SevenNet-0 (machine-learned potential) run on Rh2HgGa (space group P42/mmc, No. 131) finished: G_VRH = 22.21 GPa, VRH Young's modulus = 63.58 GPa, elastic stiffness c11 = 167.5 GPa, elastic stiffness c12 = 157.5 GPa, elastic stiffness c13 = 142.5 GPa, elastic stiffness c33 = 172.3 GPa
BEEF-vdW run on Pt3AgCu4 (space group Pmm2, No. 25) finished: DOS within ~0.2 eV of EF = 0.470 states/eV per atom
r2SCAN meta-GGA run on wurtzite-kesterite Ag2ZnSiS4 finished: computed minimum direct band gap = 2.358 eV [expt.: optical gap = 3.28 eV]
DFT-LDA run on YSe (space group F-43m) (remark: doubtful: it includes the strain energy of another functional's geometry) finished: ΔE relative to the B1 phase = 532.1 meV/atom
HSE06 hybrid DFT run on NiCuPt (space group Imma, No. 74), at 4.5 GPa finished: DOS within ~0.2 eV of EF = 0.247 states/eV per atom, near-EF spin polarization = -12.76 %, maximum site-projected spin moment = 0.824 μB
r2SCAN meta-GGA run on InAl2 (space group P-3m1, No. 164), -1% biaxial strain in the (0001) plane finished: lowest q = 0 optical phonon frequency ν_opt (minus sign if imaginary) = 45.16 cm^-1
DFT (PBEsol) run on Y2S2Te (space group P-3m1, No. 164) finished: elastic stiffness c13 = 49.02 GPa, elastic stiffness c33 = 96.02 GPa, elastic stiffness c44 = 39.72 GPa, ν_VRH = 0.333, polycrystalline longitudinal sound velocity = 4.558 km s⁻¹, polycrystalline shear wave velocity = 2.279 km s⁻¹
r2SCAN meta-GGA run on HfZrMoN2 (space group Cm, No. 8) finished: density = 10.01 g/cm³, mean distance to the closest neighbouring atom = 2.175 Å, a = 9.913 Å, b lattice parameter = 4.527 Å, lattice parameter c = 6.369 Å, interaxial angle β in the conventional cell = 113.9 degrees
N12 run on ZrPo (space group P63/mmc) (remark: doubtful: the average over energy may be far from the value at the Fermi level itself, and can even change the other way) finished: DOS within ~0.2 eV of EF = 0.519 states/eV per atom
HSE06+D3 run on C8H10 (space group P21/c, No. 14), at 4 GPa (remark: doubtful) finished: reciprocal of the direction-averaged inverse hole effective mass = 3.058 mₑ
HSE06 hybrid DFT run on wurtzite ZnTe (space group P63mc), -1.6% biaxial strain in the (10-10) plane finished: computed band-gap energy = 2.25 eV [expt.: ZnTe (P63mc): band gap = 2.3 eV (nanostructure, micro-photoluminescence of single nanowires at room temperature)]
DFT (PBEsol) run on hematophanite (Pb4Fe3O8Cl), at 3 GPa finished: average volume per atom = 13.6 Å3/atom [expt.: Pb4Fe3O8Cl (P4mm) at ambient pressure: volume = 14.70 Å³/atom (diffraction)]
BLYP run on SrLaZn2Si2 (space group P-3m1, No. 164) finished: lowest q = 0 optical phonon frequency ν_opt (minus sign if imaginary) = 82.03 cm^-1
HSE06 hybrid DFT run on Li2BaGeSTeSe2 (space group Cm) finished: heat of formation = -1.24 eV/atom
HSE06 hybrid DFT run on HfNi6Ge6 (space group P6/mmm, No. 191) finished: average volume per atom = 13.2 Å3/atom
DFT (PBEsol) run on SiO2 (silica) (space group I4/m, No. 87) finished: CBM effective mass = 0.45 mₑ [expt.: SiO2 (amorphous): electron mass = 0.5 m_e (film, tunnelling effective mass, thermally grown thin oxide, Fowler-Nordheim tunnelling)]
HSE06+D3 run on C34H44 (space group P-1, No. 2), at 1.5 GPa (remark: doubtful) finished: CBM effective mass = 3.15 mₑ
EAM (force field) run on W2CoAl3 (space group R-3m, No. 166), +3% biaxial strain in the (0001) plane, other dimensions held (remark: doubtful: it relaxed to a cell whose proportions differ from the given one's by over 8%) finished: strain energy = 32.89 meV/atom, mean in-plane normal stress in the tension-positive convention = 11.04 GPa
PET-OMat-S (machine-learned potential) run on Ba2NiGe2O7 (space group P-421m, No. 113) finished: elastic stiffness c11 = 82.15 GPa, elastic stiffness c12 = 88.99 GPa, elastic stiffness c13 = 50.11 GPa, elastic stiffness c33 = 110.6 GPa, elastic stiffness c44 = 29.56 GPa
HSE06 hybrid DFT run on Sc4IrAg2Zn (space group R-3m, No. 166), at 8 GPa finished: DOS within ~0.2 eV of EF = 0.518 states/eV per atom
evGW@r2SCAN run on CsAlAsH (space group P3m1, No. 156), +0.8% biaxial strain in the (0001) plane finished: computed minimum direct band gap = 3.451 eV
mBEEF run on Mn2CrS6 (space group C2/m, No. 12) (remark: doubtful: it includes the strain energy of another functional's geometry) finished: heat of formation = -0.63 eV/atom
DFT-LDA run on ErZrCo2 (space group Fm-3m) finished: total magnetic moment per atom = 0.00 μB/atom
r2SCAN+D3(BJ) run on Bi2Te3-type In2Te3 (space group R-3m), at 1 GPa finished: DOS within ~0.2 eV of EF = 0.216 states/eV per atom
HSE06+BSE run on KLaO2 (space group P63/mmc, No. 194), at 10 GPa (remark: doubtful) finished: Eb^exc of the direct-exciton ground state = 0.629 eV, index of refraction at 589 nm (excitons included) = 2.009
PBEsol+D3(BJ) run on Ag2CdPbSSe3 (space group Amm2) finished: computed band-gap energy = 0.00 eV
SevenNet-0 (machine-learned potential) run on Ca2HfBiO6 (space group C2/m) finished: G_VRH = 60.01 GPa, VRH Young's modulus = 156.1 GPa, ν_VRH = 0.300, polycrystalline longitudinal sound velocity = 5.653 km s⁻¹, polycrystalline shear wave velocity = 3.019 km s⁻¹, θD from the mean sound velocity = 414.5 K
MACE-MPA-0 (machine-learned potential) run on Ba3Ni2O6 (space group I4/mmm) (remark: without LO-TO splitting) finished: maximum zone-center phonon frequency (no LO-TO splitting) = 413 cm^-1
SevenNet-0 (machine-learned potential) run on CoAgAl6 (space group R3m, No. 160) finished: heat of formation = 0.03 eV/atom
r2SCAN meta-GGA run on Pb3Si3N8 (space group P-6) finished: bulk modulus = 105 GPa
r2SCAN+D3(BJ) run on C2H6Hg (space group P21/c, No. 14), +2.25% shear strain between [001] and [010] (remark: doubtful) finished: reciprocal of the direction-averaged inverse hole effective mass = 1.361 mₑ
optB88-vdW run on C12H12S4 (space group P21/c, No. 14), at 4 GPa finished: reciprocal of the direction-averaged inverse hole effective mass = 0.658 mₑ